Computed values

compound	symmetry	system	expt.	theory	remark	V/N [Å³/atom]
PtCuO₂	P2/m, #10	-	-	r2SCAN	-	12.0
Ca8Pd6CuAg	Fmm2	-3% biaxial strain in the (100) plane	-	r2SCAN	-	23.2
Mo₄AlRuN₂	P-6m2, #187	uniaxial strain ∥ [11-20]: -1%	-	r2SCAN	-	12.6
HfZr4Zn	P4/mmm	-	-	r2SCAN	-	21.6
IrPdGe	P4/nmm, #129	-	-	PET-OMAD-S (machine-learned potential)	-	15.4
HfRh₅	Cmmm, #65	-1% (001) biaxial strain	-	PBEsol	-	14.3
SrCuSn	P6₃/mmc, #194	-	-	vdW-DF3-opt1	-	26.1
CaPdPO₆	P312, #149	-1.2% (0001) biaxial strain	-	PET-OMat-S (machine-learned potential)	-	11.6
TiAu4	I4/m	+3% uniaxial strain along [110]	-	SevenNet-0 (machine-learned potential)	-	17.6
Pt7Ni4	P-1	+1% biaxial strain in the (010) plane	-	PET-OMat-S (machine-learned potential)	-	14.2
MoCoGaC	P-6m2, #187	-	-	HSE06	-	11.6
rhombohedral bismuth iron oxide	-	-	volume 12.46 Å³/atom (298 K, diffraction)	PET-OMat-S+D3(BJ) (machine-learned potential)	-	12.6
Hf₂TiSiO₈	P2/m, #10	-	-	PBEsol	-	10.7
La2PBr2	P-3m1	-	-	r2SCAN+D3(BJ)	-	31.4
V₄Mo₃Rh	P4/mmm, #123	-	-	PBEsol	-	13.9
PtVMoS₆	Cm, #8	at 4 gigapascals	-	rev-vdW-DF2	-	16.4
Ir₂TiGa	Fm-3m, #225	-	-	PET-MAD-S 1.6 (machine-learned potential)	-	14.4
MnRu5Ga4	P4/mmm	-	-	MACE-MPA-0 (machine-learned potential)	-	13.8
CrIrPd₆	P4/mmm, #123	-	-	MACE-MPA-0 (machine-learned potential)	-	15.1
SiS₂ (silicon(IV) sulfide)	P4₂/nmc, #137	-	SiS2 (I-42d): volume 21.34 Å³/atom (diffraction)	rVV10	-	21.2
TiMnCoSn	F-43m, #216	-	-	PBEsol	-	13.4
Bi3Sb2Se	Immm	-	-	r2SCAN	-	30.9
Co3GeTe4	I-42m	no spin	-	HSE06	doubtful: it relaxed to a cell whose proportions differ from the given one's by over 8%	23.4
AuCuBr6	R-3	-1% biaxial strain in the (0001) plane	-	r2SCAN	-	26.6